First-principles data

DFT (r2SCAN) run on CdZn3O4 [Amm2] finished: calculated band gap Eg = 0.72 eV [expt.: CdZn3O4 (alloy, P63mc): band gap = 2.46 eV (film, near-band-edge luminescence)]
DFT-PBE run on FeCo2Pt intermetallic [#47] finished: calculated band gap Eg = 0.00 eV
HSE06@PBE run on NbOBrI [#5], two-dimensional (2D) nanosheet, 2 layers finished: calculated band gap Eg = 1.60 eV
DFT (r2SCAN) run on antifluorite Be2B [Fm-3m], (111) surface, 10.6 Å film finished: calculated band gap Eg = 0.00 eV
RPBE run on lithium tantalum niobium oxide (Li2TaNbO6) [#146] finished: calculated band gap Eg = 3.52 eV
PW91 run on rhodium germanide (RhGe) [#62] finished: calculated band gap Eg = 0.00 eV [expt.: band gap = 0 eV (B31 (MnP type), a metal, no gap)]
hybrid DFT (HSE06) run on Bi4Sb4TeSe11 [#6] finished: calculated band gap Eg = 0.30 eV
DFT-PBEsol run on indium telluride (InTe), two-dimensional (2D) nanosheet finished: calculated band gap Eg = 1.34 eV
hybrid DFT (HSE06) run on lead fluoride (PbF2) [#225], (111) face, 13.8 Å film finished: calculated band gap Eg = 5.66 eV [expt.: bulk PbF2 (cubic, Fm-3m): band gap = 5.0 eV]
DFT-PBEsol run on LaMgSi [I41md] finished: calculated band gap Eg = 0.00 eV
DFT (r2SCAN) run on β-MoB [Cmcm], (001) surface, 6.1 Å film finished: calculated band gap Eg = 0.00 eV [expt.: bulk MoB (β, Cmcm): band gap = 0 eV (metallic, no gap)]
HSE06@PBE run on gallium aluminum oxide (GaAlO3) [#161] finished: calculated band gap Eg = 6.00 eV [expt.: GaAlO3 (alloy, R-3c): band gap = 6.45 eV (film, XPS energy-loss onset)]
DFT-PBE run on W2MoGe2Si4 [Imm2], (010) surface, 4.9 Å film finished: calculated band gap Eg = 0.00 eV
rVV10 run on aluminum nitride (AlN) [#225] finished: calculated band gap Eg = 4.35 eV [expt.: AlN (phase not stated): band gap = 6.2 eV (extrapolated to 0 K, Varshni fit)]
r2SCAN+D4 run on beryllium chloride (BeCl2) [#164], two-dimensional (2D) nanosheet, 2 layers finished: calculated band gap Eg = 6.55 eV
DFT-PBEsol run on manganese vanadium oxide (Mn2V2O7) [#12] (remark: doubtful: the result may owe much to the strain of another method's geometry) finished: calculated band gap Eg = 0.00 eV [expt.: band gap = 1.75 eV (beta, monoclinic thortveitite-like, powder, UV-vis diffuse reflectance)]
PBE+D3 run on cubic AlAs(110) slab, 18.1 Å film finished: calculated band gap Eg = 0.94 eV [expt.: bulk AlAs (F-43m): band gap = 2.16 eV (298 K)]
HSE06@PBE run on gallium aluminum antimonide (GaAlSb2) [#115], (100) face, 19.6 Å film finished: calculated band gap Eg = 1.14 eV
hybrid DFT (HSE06) run on SiGeO4(110) slab [#20], 15.0 Å film finished: calculated band gap Eg = 5.90 eV
PBE0@PBE run on α-GeSe [#62], two-dimensional (2D) nanosheet, 1 layer finished: calculated band gap Eg = 2.23 eV [expt.: GeSe (Pnma): band gap = 1.26 eV (nanostructure, 4 layers, diffuse reflectance)]
PBE+D3 run on Na3As-type Li3P finished: calculated band gap Eg = 0.81 eV
HSE06@PBE run on t-ZrO2(100) slab, 10.8 Å film finished: calculated band gap Eg = 5.38 eV [expt.: bulk ZrO2 (tetragonal, P42/nmc): band gap = 5.8 eV]
PBE+D3(BJ) run on Ga3Al2PAs4(11-20) slab [#160], 4.0 Å film finished: calculated band gap Eg = 1.87 eV
GW (G0W0@PBE) run on In2Ga2P3As [#8] finished: calculated band gap Eg = 1.28 eV
HSE06@PBE run on GeO2(001) slab [#96], 9.1 Å film finished: calculated band gap Eg = 3.68 eV [expt.: bulk GeO2 (rutile, P42/mnm): band gap = 4.68 eV (10 K, optical absorption)]
DFT (r2SCAN) run on InGaB2Sb4 [#8] finished: calculated band gap Eg = 0.00 eV
HSE06@PBE run on 1T-SnSSe, two-dimensional (2D) nanosheet, 2 layers finished: calculated band gap Eg = 1.45 eV [expt.: SnSSe (alloy, P-3m1): band gap = 1.59 eV (nanostructure, diffuse reflectance)]
DFT-PBE run on TiSi2O6(001) slab [#15], 10.1 Å film finished: calculated band gap Eg = 0.00 eV
DFT-PBEsol run on Ta3BrCl7, sheet finished: calculated band gap Eg = 0.00 eV
hybrid DFT (HSE06) run on chalcopyrite MgGeAs2 finished: calculated band gap Eg = 1.27 eV
HSE06@PBE run on zinc-blende InP [F-43m], (110) surface, 4.2 Å film finished: calculated band gap Eg = 2.46 eV [expt.: bulk InP (F-43m): band gap = 1.29 eV (298 K)]
PBE+D3(BJ) run on indium gallium antimonide (InGa2Sb3) [#44], (010) face, 13.5 Å film finished: calculated band gap Eg = 0.48 eV